Calculated properties

HISS run on Pt3La [Pm-3m] finished: calculated bandgap = 0.00 eV
AM05 run on ordered Ta0.5Nb0.5Co3 [Fm-3m] finished: DOS near EF (about ±0.2 eV) = 1.029 states/eV per atom
rev-vdW-DF2 run on ordered BaSr0.5Ca3.5Zn [I4mm] finished: DOS near EF (about ±0.4 eV) = 1.214 states/eV per atom
DFT-PBEsol run on AuBa2As [Fm-3m] finished: bulk modulus K = 41 GPa
DFT (LDA) run on AgNaC2 [P-6m2] finished: mean atomic volume = 20.2 Å³/atom
BEEF-vdW run on Na5PS [P4/mmm] (remark: doubtful) finished: mh* (harmonic average over directions) = 0.763 m₀
DFT-PBEsol run on ordered Mg0.75Cd0.25O [P4/mmm] finished: softest optical mode frequency at q = 0 (negative if unstable) = 113.7 cm-1
DFT-PBEsol run on W7Ge [Pm-3] finished: mean atomic volume = 15.6 Å³/atom
DFT-PBEsol run on CsCl-type VFe, under biaxial strain of -1% in the (001) plane finished: mean atomic volume = 11.4 Å³/atom; vs observed: unstrained VFe (Pm-3m): volume 12.32 Å³/atom (diffraction)
PET-OMat-S+D3(BJ) (machine-learned potential) run on TlNa2KBr2Cl2 [P2/m] finished: polycrystalline transverse sound velocity = 1.671 km s⁻¹, θD from the mean sound velocity = 181.3 K
DFT-PBEsol run on Ca2SrAs2 [P-3m1], under biaxial strain of -1.2% in the (0001) plane finished: mean atomic volume = 29.4 Å³/atom
rVV10 run on Te2Se [P6_3mc] (remark: without LO-TO splitting) finished: maximum zone-center phonon frequency (no LO-TO splitting) = 180 cm-1
AM05 run on Rh2O3(II)-type gallium(III) oxide, under biaxial strain of +1% in the (010) plane finished: calculated bandgap = 2.46 eV; vs observed: unstrained Ga2O3 (C2/m): band gap 4.9 eV (bulk)
DFT-HSE06 run on In2AuCu5 [I4/mmm], fixed Pd5AuIn2 cell finished: DOS near EF (about ±0.2 eV) = 0.250 states/eV per atom
DFT-HSE06 run on In2ScYN4 [I4/mmm], under 16 GPa pressure finished: softest optical mode frequency at q = 0 (negative if unstable) = 144.8 cm-1
HLE17 run on TiCu3LiS4 [P-43m] finished: mh* (harmonic average over directions) = 1.002 m₀
HSE06+D3 run on selenium [Cmcm] finished: calculated bandgap = 1.55 eV; vs observed: Se (hexagonal, P3121): band gap 1.77 eV
r2SCAN+D3(BJ) run on chalcopyrite silver aluminum telluride finished: mean atomic volume = 30.2 Å³/atom; vs observed: volume 29.31 Å³/atom (diffraction)
r2SCAN+D3(BJ) run on Ag4CaAs2 [R-3m] finished: heat of formation = -0.36 eV atom⁻¹
LAK run on ordered Ba0.5Ca0.5S [R-3m], under biaxial strain of +1.6% in the (0001) plane, other dimensions fixed finished: strain-induced change in total energy = 5.222 meV/atom, mean in-plane stress (negative in compression) = 1.820 GPa
DFT-HSE06 run on rock-salt InP [Fm-3m], -2.25% uniaxial strain along [111], other dimensions held (remark: without LO-TO splitting) finished: maximum zone-center phonon frequency (no LO-TO splitting) = 168 cm-1; vs observed: InP (F-43m): highest zone-centre phonon 304 cm⁻¹ (at room temperature, by Raman scattering, on a single crystal)
PET-MAD-S 1.6 (machine-learned potential) run on K2Ag4BiAs [Pmm2] finished: mean atomic volume = 27.8 Å³/atom
DFT-HSE06 run on In4GaP4As [I-4m2], at 2 GPa finished: calculated bandgap = 1.40 eV
DFT-PBEsol run on gallium nitride [P4_2/mnm] finished: bulk modulus K = 176 GPa; vs observed: GaN (P63mc): bulk modulus 210 GPa (isotropic average of measured elastic constants)